Calculated properties

[HSE06] thortveitite-type Cd2As2O7 (C2/m): electronic permittivity = 3.20, lowest optical vibration at Γ = 16 cm⁻¹, highest vibration at Γ, with the longitudinal shift = 1020 cm⁻¹
[HSE06, on the structure from r2SCAN] MnInAlS4 (I-4): electronic permittivity = 4.88
[r2SCAN+U] scheelite-type barium molybdate(VI) (I4_1/a): electronic permittivity = 3.38, lowest optical vibration = 77 cm⁻¹, highest vibration at Γ, with the longitudinal shift = 913 cm⁻¹, width of negative permittivity between 770 and 1250 cm⁻¹ = 86.4 cm⁻¹
[r2SCANh] Ag2InGaO4 (C2/m): electronic permittivity = 4.99, lowest optical vibration at Γ = 71 cm⁻¹, highest vibration at Γ, with the longitudinal shift = 675 cm⁻¹
[PBEsol+U, on the structure from r2SCAN] Mg3MnTe4 (P-4m2): electronic permittivity = 5.84
[r2SCAN] AlGeTe3 (P-31m): electronic permittivity = 10.48
[HSE06, on the structure from r2SCAN+U] ilmenite-type manganese metagermanate (R-3): electronic permittivity = 3.87
[r2SCAN] zinc tin nitride (P3m1): electronic permittivity = 7.56, lowest optical vibration at Γ = 108 cm⁻¹, highest vibration at Γ, with the longitudinal shift = 737 cm⁻¹, mean frequency of the polar vibrations = 229 cm⁻¹
[HSE06, on the structure from r2SCAN] CdMn2SnO6 (R3): electronic permittivity = 7.12
[HSE06, on the structure from r2SCAN+U] lanthanum chromium borate (R32): electronic permittivity = 3.74
[r2SCANh] BaTiNb4O13 (Cmcm): electronic permittivity = 5.03, lowest optical vibration at Γ = -141 cm⁻¹, highest vibration at Γ, with the longitudinal shift = 914 cm⁻¹
[r2SCANh] AgBi3O6 (P2/m): electronic permittivity = 6.66, lowest optical vibration at Γ = 7 cm⁻¹, highest vibration at Γ, with the longitudinal shift = 613 cm⁻¹
[PBEsol+U, on the structure from r2SCAN] MgMnTe2 (P-4m2): electronic permittivity = 6.12
[PBE0] KZrSnF7 (Pnma): electronic permittivity = 2.29, lowest optical vibration at Γ = -28 cm⁻¹, highest vibration at Γ, with the longitudinal shift = 595 cm⁻¹
[r2SCANh] NaAl5Ti2O12 (Pbam): electronic permittivity = 3.46, lowest optical vibration at Γ = 85 cm⁻¹, highest vibration at Γ, with the longitudinal shift = 937 cm⁻¹
[r2SCANh] Ca6TiO8 (Fm-3m): electronic permittivity = 3.43, lowest optical vibration at Γ = 133 cm⁻¹, highest vibration at Γ, with the longitudinal shift = 626 cm⁻¹
[r2SCAN] chalcopyrite copper thiogallate: electronic permittivity = 7.41, lowest optical vibration at Γ = 84 cm⁻¹, highest vibration at Γ, with the longitudinal shift = 390 cm⁻¹, polar coupling factor 1/ε∞ − 1/ε0 = 0.0323; vs measured: electronic permittivity = 6.15 (298 K)
[r2SCAN] Cs6PbSe4 (P6_3mc): electronic permittivity = 4.15
[PBE0] SrCu2O2 (I4_1/amd): electronic permittivity = 4.67, lowest optical vibration at Γ = 69 cm⁻¹, highest vibration at Γ, with the longitudinal shift = 653 cm⁻¹
[r2SCANh] K3Ta3O6(BO3)2 (P-62m): electronic permittivity = 3.70, lowest optical vibration at Γ = 53 cm⁻¹, highest vibration at Γ, with the longitudinal shift = 1435 cm⁻¹
[r2SCAN] KSi2N3 (Cmc21): electronic permittivity = 4.18, lowest optical vibration = 196 cm⁻¹, highest vibration at Γ, with the longitudinal shift = 1284 cm⁻¹, polar coupling factor 1/ε∞ − 1/ε0 = 0.1197
[r2SCAN] AuAlSiO4 (R3c): electronic permittivity = 2.53, lowest optical vibration at Γ = 33 cm⁻¹, highest vibration at Γ, with the longitudinal shift = 1130 cm⁻¹, mean frequency of the polar vibrations = 138 cm⁻¹
[r2SCAN] AgZnGaS3 (Cm): electronic permittivity = 6.04, lowest optical vibration at Γ = 45 cm⁻¹, highest vibration at Γ, with the longitudinal shift = 409 cm⁻¹, mean frequency of the polar vibrations = 240 cm⁻¹
[HSE06] rutile GeO2 (P42/mnm): electronic permittivity = 3.83, lowest optical vibration at Γ = 173 cm⁻¹, highest vibration at Γ, with the longitudinal shift = 866 cm⁻¹; vs measured: electronic permittivity = 4.4 (along c)
[HSE06, on the structure from r2SCAN] Sc6IrO12 (R-3): electronic permittivity = 5.24
[HSE06] CaMgO2 (P-4m2): electronic permittivity = 2.90, lowest optical vibration at Γ = 222 cm⁻¹, highest vibration at Γ, with the longitudinal shift = 636 cm⁻¹
[HSEsol] InAl2N3 (Cmc2_1): electronic permittivity = 4.84, lowest optical vibration at Γ = 134 cm⁻¹, highest vibration at Γ, with the longitudinal shift = 864 cm⁻¹
[r2SCANh] Ti2SnO6 (Pnnm): electronic permittivity = 5.34, lowest optical vibration at Γ = -67 cm⁻¹, highest vibration at Γ, with the longitudinal shift = 825 cm⁻¹
[HSEsol] Mg3CdTe4 (P-43m): electronic permittivity = 5.51, lowest optical vibration at Γ = 45 cm⁻¹, highest vibration at Γ, with the longitudinal shift = 288 cm⁻¹
[HSEsol] Bi2TiO5 (Cmc2_1): electronic permittivity = 4.82, lowest optical vibration at Γ = 59 cm⁻¹, highest vibration at Γ, with the longitudinal shift = 911 cm⁻¹
[r2SCANh] kesterite CZGeS (I-4): electronic permittivity = 7.05, lowest optical vibration at Γ = 80 cm⁻¹, highest vibration at Γ, with the longitudinal shift = 403 cm⁻¹; vs measured: Cu2ZnGeS4 (phase not stated): electronic permittivity = 6.3 (Sellmeier extrapolation to infinite wavelength, spectroscopic ellipsometry)
[r2SCANh] Ba5Ta2O10 (Cmc2_1): electronic permittivity = 3.78, lowest optical vibration at Γ = -74 cm⁻¹, highest vibration at Γ, with the longitudinal shift = 816 cm⁻¹